Computed values

According to HSE, hexagonal KYO2 in #194 has a calculated direct gap Eg,dir of 5.674 eV.

At the LDA level, tetragonal KRbNa2S2 in #99 shows a heat of formation of -1.2 eV atom⁻¹.

According to HSE, monoclinic ScAlN2 in #8 (fixed ScGaN2 cell) has a calculated direct gap Eg,dir of 3.923 eV.

At the HISS level, orthorhombic NbGa in #63 shows a near-Fermi-level density of states (DOS, window half-width ≈ 0.2 eV) of 0.176 states/eV per atom and a Fermi velocity averaged over the Fermi surface of 4.931 10⁵ m/s.

At the r2SCAN+D4 level, trigonal CsHgInI6 in #149 shows a softest optical mode frequency at q = 0 (negative if unstable) of 22.73 cm^-1, an ε∞ (isotropic average) of 3.887 and an orientationally averaged refractive index in the long-wavelength limit of 1.972.

According to LDA, CaPd2PSb in I4mm has a calculated energy band gap of 0.0 eV.

At the PET-MAD-S 1.6 (machine-learned potential) level, trigonal Pb2GeSi9 in #156 (remark: without LO-TO splitting) shows an ω_max(Γ) of 476 cm^-1.

At the GGA-PBEsol level, tetragonal PtCdAgZn in #99 shows a mean atomic volume of 16 A^3/atom.

According to r²SCAN, hexagonal Sn2CSi in #187 has a softest optical mode frequency at q = 0 (negative if unstable) of 45.84 cm^-1.

At the r²SCAN level, orthorhombic Ca4SeTe3 in #65 (-1.5% strain applied along the [010] axis) shows a softest optical mode frequency at q = 0 (negative if unstable) of 62.61 cm^-1, an ε∞ (isotropic average) of 5.755 and an orientationally averaged refractive index in the long-wavelength limit of 2.399.

According to GGA-PBEsol, Y2SnN2 in I4/mmm has a heat of formation of -1.3 eV atom⁻¹.

At the GGA-PBEsol level, GaAl3Sb2As2 in Pmm2 shows a mean atomic volume of 26 A^3/atom.

According to HSEsol+SOC, tetragonal Ti2MoNbRu4 in #123 has a mean atomic volume of 14 A^3/atom.

According to GGA-PBEsol, tetragonal TiCo4Al3 in #139 (remark: without LO-TO splitting) has an ω_max(Γ) of 386 cm^-1.

According to rSCAN, tetragonal Ru3Co2Al5 in #123 has a heat of formation of -0.6 eV atom⁻¹.

At the r²SCAN level, Sr2Hg2PAs in P-6m2 (remark: without LO-TO splitting) shows an ω_max(Γ) of 146 cm^-1.

According to HSE, Rb4RuO4 in C2/m (+1.12% shear strain between [100] and [010]) has a mean nearest-neighbour (NN) spacing of 2.289 Å, a minimum first-shell distance around Ru of 1.880 Å and a d_max from Ru to its first coordination shell of 1.881 Å.

According to LDA, trigonal Ge2Si in #156 (-2.25% (0001) biaxial strain, out-of-plane dimension fixed) has a calculated energy band gap of 0.2 eV.

According to GGA-PBEsol, cubic LiRh2Al in #225 (fixed MnRh2Al cell) has a softest optical mode frequency at q = 0 (negative if unstable) of 143.3 cm^-1.

At the BEEF-vdW level, WZr3Si3Ge in Pm (on the lattice of WTi3Si3Ge) shows a near-Fermi-level density of states (DOS, window half-width ≈ 0.2 eV) of 0.538 states/eV per atom.

At the HSE level, orthorhombic Ge3Si3C2 in #25 shows a mean atomic volume of 16 A^3/atom.

At the HSE level, PbSnSSe in R3m (+0.8% biaxial strain in the (0001) plane) shows a calculated energy band gap of 0.2 eV.

At the MVS level, PtMn in P4/mmm (+0.8% uniaxial strain along [001]) shows a magnetic moment per atom of 0.0 μB/atom.

At the SevenNet-l3i5 (machine-learned potential) level, tetragonal BaScSn in #129 (remark: doubtful: it relaxed to a cell whose proportions differ from the given one's by over 8%) shows a c44 of 13.86 GPa, a Voigt-Reuss-Hill Poisson ratio ν_VRH of 0.291, a vL (polycrystal) of 2.962 km s⁻¹, an isotropic aggregate VS of 1.608 km s⁻¹ and an elastic-constant Debye temperature TD of 163.6 K.

At the r²SCAN level, tetragonal Cs2TaSBr5 in #107 shows a calculated energy band gap of 2.1 eV.

According to HSE, hexagonal zirconium nickel tin in #186 has a near-Fermi-level density of states (DOS, window half-width ≈ 0.2 eV) of 0.174 states/eV per atom.

At the GGA-PBEsol level, orthorhombic Pb2GeSi7 in #44 shows a heat of formation of 0.2 eV atom⁻¹.

According to GAM, cubic KAg3HfSe4 in #215 has a harmonic mean of the directional hole effective masses of 0.827 mₑ, an arithmetic mean of the Voigt and Reuss shear moduli of 5.24 GPa, a modulus of elasticity (Hill average) of 14.53 GPa, a c11 of 33.68 GPa and a c12 of 15.18 GPa.

According to vdW-DF3-opt2, orthorhombic ZrTiW in #74 has a calculated energy band gap of 0.0 eV.

According to SevenNet-0 (machine-learned potential), trigonal silver(I) selenide in #164 has a mean atomic volume of 21 A^3/atom. When Ag2Se (P212121) is measured, the volume is 19.80 Å³/atom (diffraction).

At the GGA-PBEsol level, orthorhombic Ta2Nb2CN in #44 (fixed Ta2Mo2CN cell) shows a resistivity ρ at 300 K of 62 μΩ cm.

At the GGA-PBEsol level, NaK3ZrSe4 in P-43m (on the lattice of NaAg3ZrSe4) shows a softest optical mode frequency at q = 0 (negative if unstable) of -113.8 cm^-1, an ε∞ (isotropic average) of 4.627, an orientationally averaged refractive index in the long-wavelength limit of 2.151 and an optical anisotropy Δn (ne − no) of 0.000.